{"compound": "CaCoSi2O6", "space_group": "C2/c, #15", "method": "DFT-PBEsol", "max. atomic spin moment m_s [μB]": 2.604, "observed": "ordered moment 3.3 μB (for Co, neutron powder diffraction)"}
{"compound": "ordered Cd0.25Mg0.25Zn0.5Se", "space_group": "P-42m, #111", "method": "DFT-PBE", "unit-cell parameter a [angstrom]": 5.891, "unit-cell parameter c [angstrom]": 5.968}
{"compound": "Sc2S3 (010) surface", "space_group": "C2/m, #12", "system": "film thickness 21.9 Å", "method": "DFT-PBEsol", "average nearest-neighbor distance [angstrom]": 2.511, "height difference between the highest and lowest nuclei in the film [angstrom]": 20.06, "separation of the closest pair of atoms [angstrom]": 2.426}
{"compound": "HfPtSi (001) surface", "space_group": "Pnma, #62", "system": "film thickness 11.3 Å", "method": "DFT-PBEsol", "average nearest-neighbor distance [angstrom]": 2.537, "height difference between the highest and lowest nuclei in the film [angstrom]": 9.855, "separation of the closest pair of atoms [angstrom]": 2.422}
{"compound": "B4AlSb3As2", "space_group": "Imm2, #44", "method": "PET-OMAD-S (machine-learned potential)", "mean atomic volume [Å³/atom]": 18}
{"compound": "full-Heusler TiCo2Sn", "method": "DFT-PBEsol", "remark": "doubtful", "average DOS within approximately ±0.2 eV of the Fermi level [states/eV per atom]": 0.412, "spin polarization around the Fermi energy [%]": 36.35}
{"compound": "LiNbF6", "space_group": "R-3, #148", "system": "neutral Cu interstitial (Cu(i)), biaxially strained by -2% in the (0001) plane ({111} in cubic notation), cell of 32 atoms", "method": "PW91", "net spin magnetic moment per cell [μB]": 1, "max. atomic spin moment m_s [μB]": 0.212}
{"compound": "Cd2SO", "space_group": "P4/mmm", "method": "DFT-r2SCAN", "mean atomic volume [Å³/atom]": 17}